Simulation summary

[RPA@r²SCAN] ordered Al₀.₅Ga₀.₅Te (P4/mmm, tetragonal), superlattice with a 1 + 1 repeat: formation energy = -0.28 eV per atom
[RPA@r²SCAN] Mo₂NiPt (Pmm2, orthorhombic), superlattice with a 1 + 1 repeat: formation energy = -0.19 eV per atom
[HSE06+D3(BJ)] NbSeS (R3m, rhombohedral), superlattice with a 1 + 1 repeat: mean atomic volume = 19.1 A^3/atom
[r2SCAN] CrRu₂Ga₂ (I4/mmm, tetragonal): formation energy = -0.17 eV per atom
[MACE-MPA-0 (machine-learned potential)] ordered Sr₀.₅Ca₀.₅GeN (P4mm, tetragonal), superlattice with a 1 + 1 repeat: Debye temperature from elastic constants = 333.9 K
[PBEsol] CuAgAlFeS₄ (I-4, tetragonal), superlattice with a 1 + 1 repeat (remark: not the ground state): electronic density of states near the Fermi level (within about 0.4 eV) = 0.479 states/eV per atom, spin polarization around the Fermi energy = -11.79 %, largest atomic spin magnetic moment = 3.277 Bohr magnetons
[LDA] Zr₂ZnN (Cmcm, orthorhombic): calculated band gap = 0.00 eV
[PBEsol] Bf-titanium monoboride: electronic density of states near the Fermi level (within about 0.4 eV) = 0.575 states/eV per atom
[PBEsol] Zr₂Pd₄ZnGa (P-6m2, hexagonal), superlattice with a 2 + 2 repeat: formation energy = -0.72 eV per atom
[revTPSS] ordered CuCNSe₀.₅S₀.₅ (Pm, monoclinic), superlattice with a 3 + 3 repeat (remark: doubtful: it includes the strain energy of another functional's geometry): formation energy = 0.29 eV per atom
[r2SCAN] ordered Sc₀.₅In₀.₅N (P-4m2, tetragonal), superlattice with a 1 + 1 repeat: mean atomic volume = 15.1 A^3/atom
[HSE06] Zn2PN3 (Cmc21): direction-averaged hole mass m_h (harmonic mean) = 0.822 mₑ
[rev-vdW-DF2] Cu₃Ir (P6₃/mmc, hexagonal) (remark: doubtful: it includes the strain energy of another functional's geometry): formation energy = 0.16 eV per atom
[PBEsol] Cr₂TiTe₄ (C2/m, monoclinic): formation energy = -0.32 eV per atom
[PBEsol] HfZrTiRuN₄ (P2/m, monoclinic), superlattice with a 1 + 1 repeat: electronic density of states near the Fermi level (within about 0.4 eV) = 0.593 states/eV per atom
[HSE06] copper indium telluride (CuInTe₂) (Pmn2₁, orthorhombic): calculated band gap = 0.34 eV; vs observed: CuInTe2 (I-42d): band gap 0.95 eV
[SCAN] ordered Mo₀.₅W₀.₅Cr₂ (F-43m, cubic), superlattice with a 1 + 1 repeat: calculated band gap = 0.00 eV
[HSE12s] Ca₂VO₃ (P-3m1, trigonal) (remark: not the ground state): net spin moment = 0.50 μB/atom
[rVV10] Zr₆FeSe₂ (P-62m, hexagonal): electronic density of states near the Fermi level (within about 0.4 eV) = 0.842 states/eV per atom
[MS-PBEl] ordered Co₃Al₀.₅Ga₀.₅ (P4/nmm, tetragonal), superlattice with a 2 + 2 repeat (remark: doubtful: the run may have ended in a false, metastable or unconverged electronic or spin state): net spin moment = 1.12 μB/atom
[PBEsol] titanium dioxide-II: median optical transition energy E_med = 4.928 eV
[SCAN] YAgTe₂ (P-3m1, trigonal): effective mass of electrons = 0.56 mₑ
[HSE06] rock-salt tin(II) telluride: calculated band gap = 0.23 eV; vs observed: band gap 0.18 eV (NaCl type, at L)
[PBEsol] Fe₂CoPdNi₄ (P4/mmm, tetragonal), superlattice with a 1 + 1 repeat: formation energy = -0.04 eV per atom